{"formula": "rhombohedral C2ScY3", "sg": "R-3m, #166", "xc": "LDA (VWN)", "remark": "doubtful: it includes the strain energy of another functional's geometry", "formation energy referenced to the R-3m phases of Y2C and Sc2C [meV atom⁻¹]": 16.60}
{"formula": "double perovskite Ba2MgO6W", "sg": "Fm-3m, #225", "xc": "r2SCAN meta-GGA", "crystallographic density Dx [g/cc]": 7.196, "lattice parameter along the a axis [Å]": 8.114, "measured": "a = 8.099 Å (powder X-ray diffraction)"}
{"formula": "ilmenite-type SnTiO3", "sg": "R-3", "xc": "r2SCAN meta-GGA", "remark": "doubtful: two programs disagree under PBEsol", "theoretical band gap [eV]": 1.5, "measured": "band gap = 1.82 eV (powder, diffuse reflectance)"}
{"formula": "rhombohedral LaNaO2", "sg": "R-3m, #166", "xc": "DFT (PBEsol)", "theoretical lowest direct band-gap energy E_dir [eV]": 2.136}
{"formula": "Sr2ScNbO6", "sg": "Fm-3m", "case": "on the lattice of Sr2AlNbO6", "xc": "vdW-DF2", "theoretical lowest direct band-gap energy E_dir [eV]": 2.970}
{"formula": "zinc-blende CdTe", "sg": "F-43m, #216", "case": "(111)-plane biaxial strain: -1%", "xc": "r2SCAN meta-GGA", "lattice parameter along the a axis [Å]": 6.533, "crystallographic density Dx [g/cc]": 5.719, "average distance from each atom to its closest neighbor [Å]": 2.827, "shortest Te–neighbor distance in the first coordination shell [Å]": 2.827, "longest Te bond length in the first coordination shell [Å]": 2.835, "lattice strain perpendicular to the (111) planes [%]": 0.817, "measured": "unstrained CdTe (zincblende, F-43m): density = 5.87 g/cm³; unstrained CdTe (β, cubic, F-43m): a = 6.48 Å"}
{"formula": "orthorhombic Bi3O4S4Sb", "sg": "Amm2, #38", "xc": "HSE06 hybrid DFT", "formation energy from the elements [eV atom⁻¹]": -0.7}
{"formula": "tetragonal InO4Sb", "sg": "I4_1/amd, #141", "xc": "DFT (PBEsol)", "single-crystal elastic constant C33 [GPa]": 291.3, "single-crystal elastic constant C44 [GPa]": 39.54, "VRH Poisson's ratio": 0.406, "longitudinal wave velocity of the polycrystalline aggregate [km s⁻¹]": 5.415, "isotropic aggregate VS [km s⁻¹]": 2.153, "Debye temperature from elastic constants [K]": 304.5}